Calculated properties

1. tetragonal PbSn4Se5 (space group I4/mmm): DFT (PBE) volume 28.5 Å³/atom
2. TiTaNbCo9 (space group P4mm): MS2 volume 11.4 Å³/atom
3. BaPbRu2O6 (space group Imm2): r2SCAN meta-GGA net moment 0.40 μB/atom
4. monoclinic SrSnS2 (space group P21/c), with the lattice vectors of BaSnS2: HSE06@PBE calculated band gap 1.82 eV
5. orthorhombic lithium gallate (space group Pna21), -1.5% uniaxial strain parallel to [010]: GLLB-SC hole mass (harmonic mean over directions) 1.241 m_e
6. Ga5Al2P2As5 (space group R3m), +3% uniaxial strain along [1-100]: DFT (PBE) energy relative to the unstrained cell 6.742 meV/atom, uniaxial stress, positive in tension 3.227 GPa
7. monoclinic In2Ga3AlN6 (space group Cm), (001) in-plane biaxial strain of +1.5%: DFT-LDA mean electron mass 0.12 m_e
8. monoclinic CoIr2NiSi4 (space group Pm), (001) in-plane biaxial strain of -0.5%: DFT (PBE) longest distance from Si to its first shell of neighbours 2.745 Å, strain normal to the (001) plane 0.441 %
9. CsCl-type AgMg: SevenNet-0 (machine-learned potential) volume 18.6 Å³/atom; vs measured: volume = 18.00 Å³/atom (diffraction)
10. diaboleite (H4Pb2CuO4Cl2), (001) in-plane biaxial strain of +1%: DFT (PBEsol) net moment 0.08 μB/atom
11. trigonal TaNbC (space group P3m1), 10% unlike-species pairs, P3m1 ordering: r2SCAN meta-GGA calculated band gap 0.00 eV
12. tetragonal Pb2ZrSnO6 (space group P4mm): DFT (PBEsol) volume 14.1 Å³/atom